Calculated properties

Hg6SSeTe4 (space group P3m1); Stillinger-Weber (force field); average volume per atom 31 Å^3/atom
CsK4H5 (space group C2/m), -1% biaxial strain in the (001) plane; GGA-PBEsol; E<sub>strain</sub> 0.450 meV per atom; mean in-plane stress σ<sub>∥</sub> (positive = tensile) -0.308 GPa
Y<sub>3</sub>Bi<sub>5</sub>O<sub>4</sub> (space group C2), lattice fixed to that of Y<sub>3</sub>Sc<sub>5</sub>O<sub>4</sub>; HSEsol; density of states within about 0.4 eV of the Fermi energy 0.164 states/eV per atom
Mg<sub>3</sub>Mn<sub>2</sub>HgS<sub>6</sub> (space group P3m1); GGA-PBEsol (remark: not the ground state); formation energy from the elements -0.9 eV per atom
InGa<sub>3</sub>SbAs<sub>3</sub> (space group Amm2), under 1 GPa; TASK; calculated energy gap 0.9 eV
Ti<sub>3</sub>Co (space group Immm); r²SCAN; formation energy from the elements -0.1 eV per atom
Ta<sub>5</sub>VN<sub>6</sub> (space group P-6); PET-OMAD-S (machine-learned potential); stiffness matrix element C44 198.0 GPa; polycrystalline Poisson's ratio ν (Hill average) 0.252; longitudinal acoustic velocity (polycrystalline average) 6.337 km/s; transverse sound velocity v<sub>t</sub> of the polycrystalline aggregate 3.648 km/s; θ<sub>D</sub> from elastic constants 544.0 K
Ti<sub>3</sub>Se (space group Cmcm); SevenNet-0 (machine-learned potential) (remark: doubtful: it relaxed to a cell whose proportions differ from the given one's by over 8%); wavenumber of the lowest-lying optical phonon at the Brillouin zone centre (negative if imaginary) 82.35 cm⁻¹
HgCd<sub>6</sub>SeTe<sub>6</sub> (space group R3m); HSE; calculated direct band gap 0.701 eV; harmonic average of the effective mass of holes over crystal directions 0.213 mₑ
InSbS<sub>4</sub> (space group I-4); HLE17; effective mass of electrons 0.77 mₑ
Cs<sub>2</sub>RbTlF<sub>4</sub> (space group P2/m); GGA-PBEsol; effective mass of electrons 0.61 mₑ
CuSbS (space group Pnma); GGA-PBEsol; average volume per atom 22 Å^3/atom
In2Ga3BAs6 (space group Pmm2); PET-MAD-S 1.6 (machine-learned potential); incompressibility 68 GPa
GaTaO<sub>4</sub> (space group Cmmm); r²SCAN; calculated energy gap 2.5 eV [lab value: GaTaO4 (P2/c): band gap 4.61 eV (powder, diffuse reflectance)]
2H-CrS<sub>2</sub> (space group P6<sub>3</sub>/mmc), [11-20]–[0001] shear strain: +1.8%; PET-MAD-S 1.6+D3(BJ) (machine-learned potential); wavenumber of the lowest-lying optical phonon at the Brillouin zone centre (negative if imaginary) 31.19 cm⁻¹
ordered Ga<sub>0.5</sub>Al<sub>0.5</sub>As (space group R3m); GGA-PBEsol; calculated direct band gap 0.929 eV
ZnHfPtPd (space group F-43m); GGA-PBEsol; average volume per atom 16 Å^3/atom
HfSiO4 (space group I41/amd), +4.5% shear strain between [110] and [001]; r²SCAN (remark: without LO-TO splitting); highest Γ-point phonon frequency 1036 cm⁻¹ [lab value: unstrained HfSiO4 (I41/amd): highest zone-centre phonon 1018 cm⁻¹ (Raman spectroscopy)]
TlAuI<sub>2</sub> (space group C2/m); r²SCAN; wavenumber of the lowest-lying optical phonon at the Brillouin zone centre (negative if imaginary) 26.55 cm⁻¹; mean high-frequency relative permittivity 5.096; long-wavelength refractive index n<sub>∞</sub> averaged over polarisation directions 2.257
SrPbSO<sub>6</sub> (space group P312), lattice fixed to that of CaPbSO<sub>6</sub>; r²SCAN; average nearest-neighbor distance 1.808 angstrom; mean distance between the strontium site and the 6 closest atoms 2.429 angstrom
ordered Ta<sub>1.5</sub>Nb<sub>1.5</sub>S<sub>2</sub> (space group Amm2); r2SCAN+D3(BJ); formation energy from the elements -0.9 eV per atom
VGe2W3 (space group P4/mmm); AM05; calculated energy gap 0.0 eV
Pd5AuIn2 (space group I4/mmm); WC; calculated energy gap 0.0 eV
AlNbO4 (space group Cmmm), +2% biaxial strain in the (100) plane; MACE-MPA-0+D3(BJ) (machine-learned potential); average volume per atom 11 Å^3/atom